Computed values

| compound | symmetry | system | functional | remark | result | observed |
|---|---|---|---|---|---|---|
| SnSi<sub>5</sub>C<sub>6</sub> | P3m1 | neutral hydrogen interstitial (H<sub>i</sub>), 36 atoms per supercell, pure elements as reference | PBE | - | E<sub>form</sub> 2.2 eV | - |
| MgSiO3 | R3c | F substituting for O, 1 in 24 | r2SCAN | - | lattice constant a 4.866 Å; lattice parameter c 12.78 Å; mean dopant–neighbour distance over the 4 closest atoms 2.052 Å; atomic volume change ΔΩ/Ω<sub>0</sub> 3.851 % | - |
| rutile GeO<sub>2</sub> | P4<sub>2</sub>/mnm | neutral oxygen monovacancy (VO), 24-atom cell, Ge-rich growth conditions | PET-OMat-S (machine-learned potential) | - | E<sub>form</sub> 2.0 eV | - |
| ordered Hf<sub>0.5</sub>Zr<sub>0.5</sub>TiN (100) surface | Cmmm | 7.0-Å-thick slab | PBEsol | - | electronic density of states near the Fermi level (within about 0.2 eV) 0.695 states/eV per atom | - |
| AuCuSn<sub>8</sub> (010) surface | C222 | 17.4-Å-thick slab | r2SCAN | - | work function Φ 4.1 eV | - |
| TaNb3Se8 | P2/m | neutral Se vacancy (site 3 of 4), 24-atom cell | r2SCAN | - | avg. 1NN radial relaxation around the defect (+ outward, − inward) 0.341 Å; maximum atomic displacement in the host lattice 0.388 Å | - |
| PtPdSi<sub>2</sub> (010) surface | Pmc2<sub>1</sub> | 12.2-Å-thick slab | PBEsol | doubtful: it includes the strain energy of another functional's geometry | surface formation energy 2.2 J/m² | - |
| AgAlSb<sub>4</sub>O<sub>12</sub> | P2/m | substitutional tin on the antimony site (SnSb) (site 2 of 2), 25% Sn-doped | PBEsol | - | lattice constant a 4.421 Å; unit-cell edge length b 9.159 Å; lattice parameter c 5.188 Å; mean dopant–neighbour distance over the 6 closest atoms 2.069 Å; atomic volume change ΔΩ/Ω<sub>0</sub> -1.862 % | - |
| MoCo | P4/mmm | - | PBE | - | mean Fermi speed 5.463 10⁵ m/s | - |
| 1T-PtSSe | - | two-dimensional (2D) nanosheet, 4 ML | PBE+D3(BJ) | - | cleavage energy E<sub>cl</sub> 0.7 J/m² | - |
| CdHgZnSe<sub>3</sub> (11-20) surface | P3m1 | 4.2-Å-thick slab | PBE | - | ionisation energy 5.7 eV | - |
| Be2Zn6S6TeSe | Pm | - | SevenNet-l3i5 (machine-learned potential) | - | V/N 20 A^3/atom | - |
| alpha-PbF2 | Pnma | Au substituting for Pb, 1 in 8 | PBE | - | net spin magnetization integrated over the cell 1 μ_B; largest local magnetic moment (spin contribution) 0.602 μ_B | - |
| Li4GeO4 | Cmcm | - | rigid-ion Morse (force field) | - | V/N 10 A^3/atom | volume = 9.60 Å³/atom (diffraction) |
| NbWS3Se | Cm | - | PBE+D3(BJ) | - | lattice constant a 12.08 Å; unit-cell edge length b 3.267 Å; lattice parameter c 5.662 Å; density 6.798 g/cm3; mean nearest-neighbor separation 2.437 Å; β (conventional cell) 98.89 ° | - |
| ordered InP<sub>0.5</sub>Sb<sub>0.5</sub> | P3m1 | - | PBEsol | - | V/N 30 A^3/atom | - |